Relaxed structures from a DFT study of AlN (P63mc) with C on 1.39% of the Al sites (6.7×10²⁰ cm⁻³); periodic array of neutral dopants, at the undoped r2SCAN lattice

They can include metastable forms, forms that only their symmetry keeps from distorting, and reference structures, such as a clean host or a free molecule. Many lattices were held, and may come from another functional.

A doped cell (71 Al, 1 C and 72 N atoms, net moment 1 μB), relaxed in r2SCAN on the undoped crystal's lattice:
144
Lattice="9.3212 -5.3816 0 0 -10.7632 0 0 0 -14.9372" pbc="T T T"
Al 7.775 -11.763 -14.904
Al 4.641 -11.665 -14.922
Al 1.468 -11.603 -14.904
Al 6.216 -9.016 -14.929
Al 9.307 -8.984 -14.922
Al 3.129 -8.918 -14.898
Al 1.609 -6.285 -14.898
Al 3.067 -3.563 -14.929
C 0.487 -8.688 -14.722
N 0.131 -8.894 -13.291
N 6.215 -14.332 -13.048
N 4.666 -11.652 -13.023
N 7.785 -11.673 -13.021
N 1.551 -11.638 -13.021
N 6.233 -8.978 -13.027
N 3.15 -8.949 -13.014
N 1.593 -6.252 -13.014
N 4.684 -6.265 -13.035
N 7.784 -6.287 -13.048
N 0.009 -3.587 -13.023
N 3.109 -3.567 -13.027
Al 7.801 -15.228 -12.611
Al 1.605 -9.849 -12.463
Al 6.232 -7.171 -12.451
Al 0.041 -7.14 -12.463
Al 4.673 -4.471 -12.451
Al 6.217 -12.557 -12.441
Al 3.112 -12.544 -12.438
Al 4.687 -9.864 -12.427
Al 7.782 -9.869 -12.438
Al 3.141 -7.156 -12.426
Al 1.568 -4.463 -12.427
Al 0.001 -1.791 -12.441
N 7.813 -15.222 -10.648
N 1.558 -9.849 -10.571
N 0.017 -7.181 -10.571
N 3.114 -12.547 -10.54
N 6.222 -12.547 -10.545
N 4.672 -9.861 -10.531
N 7.78 -9.865 -10.54
N 3.123 -7.166 -10.534
N 6.227 -7.169 -10.548
N 1.564 -4.478 -10.531
N 4.673 -4.477 -10.548
N 0.013 -1.792 -10.545
Al 6.243 -14.349 -9.992
Al 1.559 -11.65 -9.959
Al 7.779 -11.66 -9.959
Al 0.01 -8.964 -9.96
Al 3.118 -8.96 -9.951
Al 1.567 -6.274 -9.951
Al 4.676 -6.269 -9.951
Al 7.784 -6.254 -9.992
Al 4.67 -11.656 -9.945
Al 6.228 -8.963 -9.948
Al 0.008 -3.582 -9.945
Al 3.12 -3.579 -9.948
N 6.226 -14.352 -8.08
N 1.557 -11.651 -8.059
N 7.777 -11.662 -8.059
N 0.002 -8.968 -8.064
N 3.107 -8.968 -8.052
N 1.555 -6.279 -8.052
N 4.664 -6.277 -8.052
N 7.772 -6.268 -8.08
N 4.664 -11.659 -8.044
N 6.22 -8.97 -8.048
N 0.002 -3.585 -8.044
N 3.109 -3.583 -8.048
Al 7.769 -15.247 -7.468
Al 3.105 -12.552 -7.454
Al 6.221 -12.56 -7.467
Al 1.554 -9.863 -7.457
Al 4.662 -9.864 -7.454
Al 7.771 -9.87 -7.454
Al 0.003 -7.176 -7.457
Al 3.11 -7.174 -7.454
Al 6.221 -7.172 -7.47
Al 1.556 -4.485 -7.454
Al 4.668 -4.48 -7.47
Al 0.001 -1.786 -7.467
N 6.215 -12.557 -5.562
N 9.318 -12.566 -5.558
N 1.544 -9.865 -5.558
N 4.65 -9.866 -5.55
N 6.211 -7.182 -5.569
N 1.548 -4.494 -5.55
N 4.653 -4.484 -5.569
N 7.757 -4.491 -5.576
N 0 -1.793 -5.562
N 7.765 -9.879 -5.549
N 3.101 -7.179 -5.548
N 3.095 -1.79 -5.549
Al 9.302 -14.362 -4.967
Al 4.657 -11.664 -4.965
Al 7.771 -11.674 -4.951
Al 1.543 -11.65 -4.951
Al 3.093 -8.974 -4.952
Al 6.21 -8.975 -4.964
Al 9.316 -8.97 -4.965
Al 1.542 -6.289 -4.952
Al 4.661 -6.278 -4.971
Al 7.761 -6.282 -4.969
Al 3.101 -3.589 -4.964
Al 6.208 -3.592 -4.969
N 9.277 -14.376 -3.079
N 4.649 -11.667 -3.065
N 6.206 -8.993 -3.063
N 9.31 -8.976 -3.065
N 4.655 -6.282 -3.071
N 7.755 -6.301 -3.088
N 3.083 -3.583 -3.063
N 6.188 -3.588 -3.088
N 7.785 -11.694 -3.031
N 1.532 -11.628 -3.031
N 3.073 -8.978 -3.038
N 1.529 -6.303 -3.038
Al 6.201 -12.575 -2.475
Al 4.642 -9.876 -2.475
Al 7.766 -9.892 -2.471
Al 3.109 -7.174 -2.471
Al 6.21 -7.189 -2.475
Al 9.299 -7.178 -2.475
Al 1.536 -4.496 -2.475
Al 4.647 -4.481 -2.475
Al 3.084 -1.783 -2.471
Al 1.484 -9.826 -2.439
Al 0 -7.256 -2.439
Al 7.725 -4.51 -2.425
N 6.192 -12.567 -0.578
N 3.044 -12.501 -0.568
N 4.629 -9.879 -0.575
N 7.785 -9.949 -0.568
N 3.136 -7.159 -0.578
N 6.195 -7.245 -0.582
N 9.302 -7.19 -0.578
N 7.579 -4.594 -0.621
N 1.527 -4.505 -0.575
N 4.591 -4.466 -0.582
N 1.407 -9.665 -0.456
N 0.101 -7.403 -0.456
Al 4.688 -6.263 -0.003
Al 7.733 -6.281 -0.022
Al 6.195 -3.616 -0.022

A doped cell (71 Al, 1 C and 72 N atoms, net moment 1 μB), relaxed in r2SCAN on the undoped crystal's lattice:
144
Lattice="9.3212 -5.3816 0 0 -10.7632 0 0 0 -14.9372" pbc="T T T"
Al 6.29 -14.32 -14.912
Al 4.645 -11.651 -14.922
Al 7.779 -11.742 -14.912
Al 1.489 -11.61 -14.912
Al 3.031 -8.938 -14.912
Al 1.542 -6.36 -14.912
Al 4.676 -6.27 -14.922
Al 7.833 -6.228 -14.912
Al 0 -3.605 -14.922
N 6.228 -14.356 -13.03
N 4.666 -11.663 -13.029
N 7.779 -11.67 -13.03
N 1.551 -11.645 -13.03
N 3.093 -8.975 -13.03
N 6.214 -8.969 -13.043
N 1.542 -6.288 -13.03
N 4.656 -6.281 -13.029
N 7.77 -6.264 -13.03
N 0 -3.582 -13.029
N 3.107 -3.588 -13.043
N 0 -8.969 -12.648
Al 7.783 -15.239 -12.381
Al 6.223 -12.562 -12.428
Al 1.538 -9.857 -12.381
Al 4.657 -9.865 -12.443
Al 7.768 -9.871 -12.443
Al 0 -7.193 -12.381
Al 3.098 -7.181 -12.428
Al 6.218 -7.173 -12.443
Al 1.553 -4.489 -12.443
Al 4.665 -4.483 -12.443
Al 0 -1.783 -12.428
Al 3.104 -1.791 -12.443
N 6.214 -12.557 -10.532
N 1.605 -9.896 -10.476
N 4.669 -9.866 -10.543
N 7.763 -9.859 -10.543
N 3.107 -7.176 -10.532
N 6.21 -7.183 -10.543
N 0 -7.116 -10.476
N 1.558 -4.477 -10.543
N 4.652 -4.485 -10.543
N 7.717 -4.514 -10.476
N 0 -1.794 -10.532
N 3.111 -1.801 -10.543
Al 0 -8.969 -10.061
Al 4.658 -11.659 -9.95
Al 4.663 -6.277 -9.95
Al 0 -3.59 -9.95
Al 7.761 -11.646 -9.931
Al 3.123 -8.971 -9.931
Al 6.214 -8.969 -9.949
Al 1.56 -6.265 -9.931
Al 7.759 -6.291 -9.931
Al 3.107 -3.588 -9.949
Al 6.199 -3.589 -9.931
Al 1.562 -0.91 -9.931
N 0 -8.969 -8.085
N 4.655 -11.657 -8.046
N 7.754 -11.651 -8.035
N 3.122 -8.962 -8.035
N 6.214 -8.969 -8.044
N 1.568 -6.269 -8.035
N 4.666 -6.276 -8.046
N 7.766 -6.296 -8.035
N 0 -3.594 -8.046
N 3.107 -3.588 -8.044
N 6.199 -3.58 -8.035
N 1.555 -0.914 -8.035
Al 7.77 -15.246 -7.501
Al 6.208 -12.553 -7.455
Al 1.551 -9.865 -7.501
Al 4.665 -9.866 -7.452
Al 7.766 -9.863 -7.452
Al 0 -7.178 -7.501
Al 3.114 -7.172 -7.455
Al 6.212 -7.179 -7.452
Al 1.555 -4.481 -7.452
Al 4.657 -4.485 -7.452
Al 0 -1.801 -7.455
Al 3.109 -1.797 -7.452
N 6.211 -12.555 -5.553
N 1.561 -9.871 -5.59
N 0 -7.167 -5.59
N 3.11 -7.174 -5.553
N 7.76 -4.489 -5.59
N 0 -1.797 -5.553
N 4.665 -9.868 -5.548
N 7.767 -9.862 -5.548
N 6.211 -7.179 -5.548
N 1.555 -4.48 -5.548
N 4.656 -4.486 -5.548
N 3.11 -1.797 -5.548
Al 0 -8.969 -5.053
Al 1.554 -11.657 -4.986
Al 4.661 -11.66 -4.964
Al 7.771 -11.662 -4.986
Al 3.104 -8.971 -4.986
Al 6.214 -8.969 -4.958
Al 1.551 -6.28 -4.986
Al 4.66 -6.279 -4.964
Al 7.768 -6.275 -4.986
Al 0 -3.588 -4.964
Al 3.107 -3.588 -4.958
Al 6.217 -3.589 -4.986
N 0 -8.969 -3.179
N 6.226 -14.352 -3.075
N 4.659 -11.659 -3.062
N 7.774 -11.67 -3.075
N 1.549 -11.65 -3.075
N 3.095 -8.97 -3.075
N 1.547 -6.288 -3.075
N 4.662 -6.278 -3.062
N 7.773 -6.268 -3.075
N 0 -3.59 -3.062
N 6.214 -8.969 -3.048
N 3.107 -3.588 -3.048
Al 7.806 -15.226 -2.548
Al 6.214 -12.557 -2.488
Al 3.097 -12.546 -2.48
Al 4.646 -9.863 -2.48
Al 7.772 -9.88 -2.48
Al 1.516 -9.844 -2.548
Al 0 -7.219 -2.548
Al 3.107 -7.175 -2.488
Al 6.224 -7.165 -2.48
Al 1.549 -4.499 -2.48
Al 4.675 -4.481 -2.48
Al 0 -1.794 -2.488
N 8.027 -15.098 -0.613
N 6.205 -12.552 -0.588
N 3.063 -12.516 -0.578
N 7.781 -9.925 -0.578
N 4.603 -9.849 -0.578
N 1.294 -9.717 -0.613
N 0 -7.475 -0.613
N 3.116 -7.17 -0.588
N 6.258 -7.134 -0.578
N 1.54 -4.544 -0.578
N 4.718 -4.467 -0.578
N 0 -1.804 -0.588
C 0 -8.969 -0.356
Al 6.214 -8.969 0.001
Al 3.107 -3.588 0.001
